crystal & symmetry & case & functional & result & expt. \\
\hline
CdSb₂O₆ & P3̄1m, #162 & - & r²SCAN & lattice constant a 5.264 Å; unit-cell edge length c 4.836 Å & a = 5.24, c = 4.803 Å (powder XRD) \\
Sc₂CoSnO₆ & R3, #146 & - & r²SCAN & lattice constant a 5.298 Å; unit-cell edge length c 14.24 Å & - \\
Al6As5Sb & R3 & P substituting for Sb, 1 in 4 & r²SCAN & lattice constant a 7.001 Å; unit-cell edge length c 19.95 Å; avg. dopant–NN distance (4 neighbors) 2.404 Å; volumetric strain based on volume per atom -1.518 % & - \\
A15 V3Sb & Pm-3n & Pb substituting for Sb, 1 in 8 & r²SCAN & lattice constant a 4.916 Å; avg. dopant–NN distance (12 neighbors) 2.785 Å; volumetric strain based on volume per atom 0.679 % & - \\
polar orthorhombic zirconia & - & Re_Zr, 1/8 substitution & r²SCAN & lattice constant a 5.330 Å; cell parameter along the b axis 5.053 Å; unit-cell edge length c 5.110 Å; avg. dopant–NN distance (7 neighbors) 2.162 Å; volumetric strain based on volume per atom 0.605 % & - \\
Hf₂NbCr₂N₅ & R3m, #160 & B_N (next to 3 Hf and 3 Nb), 1/20 substitution & r²SCAN & lattice constant a 3.117 Å; unit-cell edge length c 37.55 Å; avg. dopant–NN distance (6 neighbors) 2.182 Å; volumetric strain based on volume per atom 0.827 % & - \\
PdBiTe & P213 & - & r²SCAN & lattice constant a 6.725 Å; ρ 9.673 g/cm³; average nearest-neighbor distance 2.777 Å; min. internuclear distance 2.766 Å & a = 6.646 Å (michenerite), density 10 g/cm³ (michenerite, calculated from X-ray cell) \\
BaMoO4 & I41/amd & W substituting for Mo, 1 in 8 & HSE06 & lattice constant a 8.034 Å; unit-cell edge length c 7.137 Å; avg. dopant–NN distance (4 neighbors) 1.773 Å; volumetric strain based on volume per atom 0.169 % & - \\
RbKCd₂As₂ & P3̄m1, #164 & - & HSE06 & lattice constant a 4.553 Å; unit-cell edge length c 10.55 Å; ρ 4.378 g/cm³; average nearest-neighbor distance 2.991 Å; min. internuclear distance 2.629 Å & - \\
Bi₂Sn₃As₆ & Cm, #8 & In_Sn (site 1 of 3), 1/9 substitution & PBEsol & lattice constant a 7.101 Å; cell parameter along the b axis 4.090 Å; unit-cell edge length c 18.72 Å; avg. dopant–NN distance (6 neighbors) 2.915 Å; volumetric strain based on volume per atom -0.104 % & - \\
α′-Ag₃In & Pm3̄m, #221 & Ti_In, 1/8 substitution & r²SCAN & lattice constant a 4.173 Å; avg. dopant–NN distance (12 neighbors) 2.914 Å; volumetric strain based on volume per atom -0.890 % & - \\
La₂AuCu₄Sn₃ & C222, #21 & Cd_Cu (site 1 of 3), 1/12 substitution & r²SCAN & lattice constant a 6.332 Å; cell parameter along the b axis 6.385 Å; unit-cell edge length c 10.53 Å; avg. dopant–NN distance (4 neighbors) 2.788 Å; volumetric strain based on volume per atom 1.742 % & - \\
InAlB4N6 & P3m1 & - & r²SCAN & lattice constant a 2.803 Å; unit-cell edge length c 14.20 Å & - \\
tetragonal CrB & I41/amd & - & r²SCAN & lattice constant a 2.903 Å; unit-cell edge length c 15.60 Å; ρ 6.346 g/cm³; average nearest-neighbor distance 1.959 Å; average bond length from Cr to its 7 closest atoms 2.175 Å & a = 2.94, c = 15.72 Å (MoB type (low-temperature modification)), density 6200 kg/m³ (tetragonal) \\
dimanganese boride & I4/mcm, #140 & Mo_Mn, 1/16 substitution & PBEsol & lattice constant a 5.044 Å; unit-cell edge length c 4.125 Å; avg. dopant–NN distance (15 neighbors) 2.504 Å; volumetric strain based on volume per atom 2.882 % & - \\
Hf₃ZrS₇Te & P3m1, #156 & Ta_Zr, 1/4 substitution & r2SCAN+D3(BJ) & lattice constant a 3.651 Å; unit-cell edge length c 24.07 Å; avg. dopant–NN distance (3 neighbors) 2.462 Å; volumetric strain based on volume per atom -1.009 % & - \\
zirconium monotelluride & P6̄m2, #187 & Na_Zr, Na doping level: 6.25% & r²SCAN & lattice constant a 3.833 Å; unit-cell edge length c 3.867 Å; avg. dopant–NN distance (6 neighbors) 2.979 Å; volumetric strain based on volume per atom 1.336 % & - \\
scheelite-type calcium molybdate & - & Pd_Ca, 1/4 substitution & HSE06 & lattice constant a 5.202 Å; unit-cell edge length c 11.57 Å; avg. dopant–NN distance (8 neighbors) 2.494 Å; volumetric strain based on volume per atom -0.559 % & - \\
MnRuNiGa & F4̄3m, #216 & - & r²SCAN & lattice constant a 5.888 Å & - \\
Pb3CdTe4 & R-3m & - & r²SCAN & lattice constant a 4.540 Å; unit-cell edge length c 44.45 Å; ρ 7.814 g/cm³; average nearest-neighbor distance 3.187 Å; min. internuclear distance 3.090 Å & - \\
WMoSi₄C₆ & P3m1, #156 & Bi_Si (site 1 of 4), 1/16 substitution & r²SCAN & lattice constant a 3.117 Å; unit-cell edge length c 16.35 Å; avg. dopant–NN distance (4 neighbors) 2.206 Å; volumetric strain based on volume per atom 2.451 % & - \\
Cr₃Ge & Pm3̄n, #223 & Ga_Ge, Ga doping level: 12.5% & r²SCAN & lattice constant a 4.547 Å; avg. dopant–NN distance (12 neighbors) 2.544 Å; volumetric strain based on volume per atom 0.056 % & - \\
Nb₂FePd & P4/mmm, #123 & - & r²SCAN & lattice constant a 2.825 Å; unit-cell edge length c 7.536 Å; ρ 9.614 g/cm³; average nearest-neighbor distance 2.664 Å; min. internuclear distance 2.610 Å & - \\
orthorhombic ZnSiN2 & Pna21 & Br substituting for N (site 1 of 2), 12.5% Br & HSE06 & lattice constant a 5.315 Å; cell parameter along the b axis 6.425 Å; unit-cell edge length c 5.391 Å; volumetric strain based on volume per atom 11.19 % & - \\
ZrPt₆Zn₅ & Cmmm, #65 & - & r²SCAN & lattice constant a 4.076 Å; cell parameter along the b axis 12.12 Å; unit-cell edge length c 7.226 Å; ρ 14.78 g/cm³; average nearest-neighbor distance 2.669 Å; min. internuclear distance 2.643 Å & - \\
Rb4In2S5 & P-1 & Zn substituting for In (site 2 of 2), 1 in 8 & r²SCAN & lattice constant a 7.726 Å; cell parameter along the b axis 9.292 Å; unit-cell edge length c 10.81 Å; avg. dopant–NN distance (4 neighbors) 2.342 Å; volumetric strain based on volume per atom -0.841 % & - \\
ZrNi₂Ge₃ & I4/mmm, #139 & Sn_Ge (7-fold site), 1/12 substitution & r²SCAN & lattice constant a 3.955 Å; unit-cell edge length c 23.99 Å; avg. dopant–NN distance (7 neighbors) 2.670 Å; volumetric strain based on volume per atom 2.270 % & - \\
InSnVBr6 & P312 & Tl substituting for In, 1 in 6 & r²SCAN & lattice constant a 7.110 Å; unit-cell edge length c 6.980 Å; avg. dopant–NN distance (6 neighbors) 3.289 Å; volumetric strain based on volume per atom 0.381 % & - \\
BaNiO2 & Cmcm & - & r²SCAN & lattice constant a 5.707 Å; cell parameter along the b axis 9.255 Å; unit-cell edge length c 4.749 Å; ρ 6.038 g/cm³; average nearest-neighbor distance 2.081 Å; min. internuclear distance 1.875 Å & a = 5.735, b = 9.19, c = 4.755 Å (diffraction, on the paper's own axes) \\
rhombohedral perovskite LaNiO₃ & - & vanadium substitutional on La, 1/8 substitution & PBEsol & lattice constant a 5.369 Å; unit-cell edge length c 13.09 Å; volumetric strain based on volume per atom -0.331 % & - \\
HfWNbC3 & P3m1 & N substituting for C (next to 3 Hf and 3 W), 3.7% N & r²SCAN & lattice constant a 3.178 Å; unit-cell edge length c 7.739 Å; avg. dopant–NN distance (6 neighbors) 2.326 Å; volumetric strain based on volume per atom 0.066 % & - \\
MgCdZn₂O₄ & I4̄, #82 & Ge_Cd, 1/5 substitution & r²SCAN & lattice constant a 4.670 Å; unit-cell edge length c 9.370 Å; avg. dopant–NN distance (4 neighbors) 1.819 Å; volumetric strain based on volume per atom -0.145 % & - \\